Calculated properties

At the r²SCAN level, Co2TiSi2 [I4/mmm] shows a volume of 12.6 Å³/atom. According to MACE-MPA-0 (machine-learned potential), monoclinic CoIrMo [P2$_1$/m, #11] has an energy of formation of -0.15 eV/atom. At the r²SCAN level, trigonal Ir$_3$Si$_2$ [P$\bar{3}$m1, #164] (+2% biaxial strain in the (0001) plane) shows a calculated band gap of 0.00 eV. According to r²SCAN, cubic perovskite TlNiF3 [Pm-3m] (+1% biaxial strain in the (110) plane) has a largest spin moment on one atom of 1.735 μB, an energy relative to the unstrained cell of 1.274 meV/atom and a mean in-plane stress, positive in tension of 1.480 GPa. At the GAM level, tetragonal MnCs$_2$F$_2$I$_4$ [I4/mmm, #139] (remark: doubtful: it includes the strain energy of another functional's geometry) shows an energy of formation of -1.46 eV/atom. According to EAM (force field), monoclinic PdPtNi$_6$ [Cm, #8] has a volume of 11.7 Å³/atom. According to PET-MAD-S 1.6 (machine-learned potential), CaAg2PbSSe3 [P1] (at 2 GPa) has a volume of 24.4 Å³/atom. At the HSE06 level, Fr2NiH4 [I4/mmm] (remark: doubtful) shows a hole mass (harmonic mean over directions) of 8.020 m_e. According to PET-OMat-S (machine-learned potential), Ru4PtCu3Al8 [Amm2] has a shear modulus (Hill average) of 80.58 GPa, a Young's modulus (Hill average) of 207.1 GPa, a Poisson's ratio (Hill average) of 0.285, a longitudinal speed of sound in a polycrystal of 5.905 km/s, a transverse speed of sound in a polycrystal of 3.238 km/s and an elastic Debye temperature of 450.5 K. According to vdW-DF3-opt2, tetragonal S [I4/mmm, #139] has a volume of 21.7 Å³/atom. In the lab, S (Fddd) shows a volume of 25.78 Å³/atom (diffraction). According to TPSS, Ca2MgNi4Al3 [P-4m2] (on the lattice of Ca2MgPt4Al3) has a density of states within about 0.2 eV of the Fermi level of 0.631 states/eV per atom. At the r²SCAN level, monoclinic Rh$_6$Ru$_2$Cr [C2/m, #12] (+2.4% biaxial strain in the (001) plane, other dimensions held) shows a mean distance to the nearest neighbour of 2.625 Å, a shortest distance from Rh to its first shell of neighbours of 2.598 Å and a longest distance from Rh to its first shell of neighbours of 2.956 Å. According to HSE06, monoclinic Hg$_2$PdK$_2$Cl$_8$ [C2/m, #12] (+3% biaxial strain in the (100) plane) has a longest distance from K to its first shell of neighbours of 4.186 Å and a strain normal to the (100) plane of -0.629 %. At the rev-vdW-DF2 level, Ti3In [P4/mmm] (remark: doubtful) shows a mean Fermi velocity of 1.882 10⁵ m/s. At the SevenNet-0 (machine-learned potential) level, tetragonal Pd$_{12}$VTa$_2$ [I4/m, #87] shows a lowest optical phonon at the zone centre (negative if imaginary) of -28.26 cm⁻¹. According to PBEsol, orthorhombic Hf$_2$PbSrO$_6$ [Pmma, #51] (Pmma order with 67% unlike pairs) has an energy of formation of -3.09 eV/atom. According to HSE06@PBE, trigonal GeBi$_2$Sb$_2$Te$_7$ [P$\bar{3}$m1, #164] (-2.25% uniaxial strain along [11-20]) has a calculated smallest direct gap of 0.433 eV. At the PBE0 level, orthorhombic Zn$_2$HgMgTe$_4$ [Aem2, #39] (remark: doubtful: it includes the strain energy of another functional's geometry) shows an energy relative to the I-42m order of -2.682 meV/atom. According to LDA, Ga2Bi2S5 [P-3m1] has a density of states within about 0.2 eV of the Fermi level of 0.179 states/eV per atom. According to optB86b-vdW, trigonal Nb$_2$FeCa$_3$O$_9$ [P$\bar{3}$m1, #164] (remark: doubtful: it includes the strain energy of another functional's geometry) has an energy of formation of -2.81 eV/atom. According to vdW-DF-cx, monoclinic MgIn$_4$S$_3$ [P2/c, #13] (remark: doubtful: it includes the strain energy of another functional's geometry) has an energy of formation of -0.41 eV/atom. According to PBEsol, rhombohedral NiFeCo$_2$S$_6$ [R3, #146] (+0.75% uniaxial strain along [0001]) has a volume of 13.6 Å³/atom. According to HSE06, monoclinic Pt$_5$Co [C2/m, #12] (at 16 GPa) has a density of states within about 0.2 eV of the Fermi level of 0.564 states/eV per atom, a spin polarisation near the Fermi level of -5.53 % and a largest spin moment on one atom of 2.443 μB. At the PBEsol level, trigonal Al$_4$Cu$_5$Pt [P3m1, #156] shows a volume of 13.5 Å³/atom.